{"compound": "Zn3SeTe2", "space_group": "Cmc21", "system": "+1.5% biaxial strain in the (001) plane", "method": "PBE+D3", "theoretical energy gap [eV]": 1.10}
{"compound": "SnPtS4", "space_group": "P3m1", "method": "HSE06@PBE", "theoretical energy gap [eV]": 1.15}
{"compound": "ordered Si0.125Ge0.875", "space_group": "P-43m", "method": "HSE", "theoretical energy gap [eV]": 0.69}
{"compound": "ordered Mg0.5Zn0.5O", "space_group": "C2/m", "method": "HSE06@PBE", "theoretical energy gap [eV]": 4.05, "experiment": "Mg0.5Zn0.5O (alloy, P63mc): band gap 4.5 eV (film)"}
{"compound": "Zn6S5Se", "space_group": "P3m1", "method": "HSE06@PBE", "theoretical energy gap [eV]": 2.76}
{"compound": "2H-gallium phosphide", "system": "under uniaxial strain of +1.5% in the [1-100] direction", "method": "GW (G0W0@PBE)", "theoretical energy gap [eV]": 1.95, "experiment": "GaP (P63mc): band gap 2.19 eV (nanostructure, film, 10 K, photoluminescence excitation)"}
{"compound": "bismuth selenide", "system": "free-standing 2D crystal", "method": "GGA-PBE", "theoretical energy gap [eV]": 0.88}
{"compound": "AlNbC2", "space_group": "P-6", "method": "GGA-PBEsol", "theoretical energy gap [eV]": 0.00}
{"compound": "D022 TaGa3", "system": "at p = 6 GPa", "method": "GGA-PBEsol", "theoretical energy gap [eV]": 0.00}
{"compound": "Ti3CN2", "space_group": "C2/m", "system": "-3% (001) biaxial strain", "method": "LDA (VWN)", "theoretical energy gap [eV]": 0.00}
{"compound": "ordered YIn0.5Ga0.5O3", "space_group": "R3", "method": "LAK", "theoretical energy gap [eV]": 3.54}
{"compound": "V3ReS6Se2", "space_group": "P3m1", "method": "vdW-DF", "theoretical energy gap [eV]": 0.00}
{"compound": "SbGaN2", "space_group": "P3m1", "method": "GGA-PBE", "remark": "doubtful: the gap is so narrow that the bands may be crossed or inverted", "theoretical energy gap [eV]": 0.11}
{"compound": "PtSn4", "space_group": "Ccce", "system": "-1.2% (001) biaxial strain", "method": "GGA-PBE", "theoretical energy gap [eV]": 0.00, "experiment": "unstrained PtSn4 (orthorhombic PtSn4 type, Ccce): band gap 0 eV (metallic, no gap)"}
{"compound": "HfSTe", "system": "free-standing 2D crystal", "method": "r²SCAN", "theoretical energy gap [eV]": 0.29}
{"compound": "V2Se8I", "space_group": "I422", "system": "+1.5% axial strain along [110] at fixed cross-section", "method": "GGA-PBE", "remark": "doubtful: the gap is so narrow that the bands may be crossed or inverted", "theoretical energy gap [eV]": 0.08}
{"compound": "KCaCO3F", "space_group": "P-6m2", "system": "-3.6% biaxial (0001) strain at constant perpendicular cell length", "method": "GLLB-SC", "theoretical energy gap [eV]": 8.53}
{"compound": "KI", "space_group": "Fm-3m", "method": "HSE06@PBE", "theoretical energy gap [eV]": 4.83, "experiment": "band gap 6.3 eV"}
{"compound": "TaWMo", "space_group": "Fmm2", "system": "+0.8% (001) biaxial strain", "method": "DFT-LDA", "theoretical energy gap [eV]": 0.00}
{"compound": "Sn2Si4C5Ge", "space_group": "P3m1", "system": "+1.2% (10-10) biaxial strain", "method": "GGA-PBEsol", "theoretical energy gap [eV]": 0.00}
{"compound": "TiTaNbRu3", "space_group": "Amm2", "system": "-2.4% (010) biaxial strain", "method": "r²SCAN", "theoretical energy gap [eV]": 0.00}
{"compound": "ordered SrZr0.5Hf0.5O3", "space_group": "P4/mmm", "method": "GGA-PBEsol", "theoretical energy gap [eV]": 3.46}
{"compound": "TaMoS4", "system": "free-standing 2D crystal, in-plane ε_xx = ε_yy = +0.8%", "method": "GGA-PBEsol", "theoretical energy gap [eV]": 0.00}
{"compound": "ordered CaCd0.5Zn0.5O2", "space_group": "P4/mmm", "method": "PBE+D3(BJ)", "remark": "doubtful: the gap is so narrow that the bands may be crossed or inverted", "theoretical energy gap [eV]": 0.07}
{"compound": "HfGe2SiO8", "space_group": "P3", "system": "+2.4% biaxial strain in the (0001) plane", "method": "GGA-PBE", "theoretical energy gap [eV]": 3.38}
{"compound": "α-cristobalite silica", "method": "GGA-PBE", "theoretical energy gap [eV]": 5.78, "experiment": "SiO2 (phase not stated): band gap 8.95 eV"}
{"compound": "Ba2LiAlO4", "space_group": "P4/mmm", "method": "DFT-LDA", "theoretical energy gap [eV]": 1.83}
{"compound": "Rb2PtI6", "space_group": "Fm-3m", "system": "+1.5% biaxial strain in the (001) plane", "method": "mBJ", "theoretical energy gap [eV]": 0.96, "experiment": "unstrained Rb2PtI6 (Fm-3m): band gap 1.33 eV (powder)"}
{"compound": "ilmenite-type ZnSnO3", "space_group": "R-3", "system": "+2% biaxial strain in the (0001) plane", "method": "HSE", "theoretical energy gap [eV]": 2.94, "experiment": "unstrained ZnSnO3 (R-3): optical gap 3.7 eV (at an unstated temperature, by optical absorption)"}
{"compound": "MgBe2As2", "space_group": "P-3m1", "method": "r²SCAN", "theoretical energy gap [eV]": 0.80}
{"compound": "TaVSe5", "space_group": "Pm", "method": "r2SCAN+rVV10", "theoretical energy gap [eV]": 0.31}
{"compound": "Fe5Co4Pt2Ni3", "space_group": "P4mm", "system": "+3% axial strain along [001] at fixed cross-section", "method": "GGA-PBE", "theoretical energy gap [eV]": 0.00}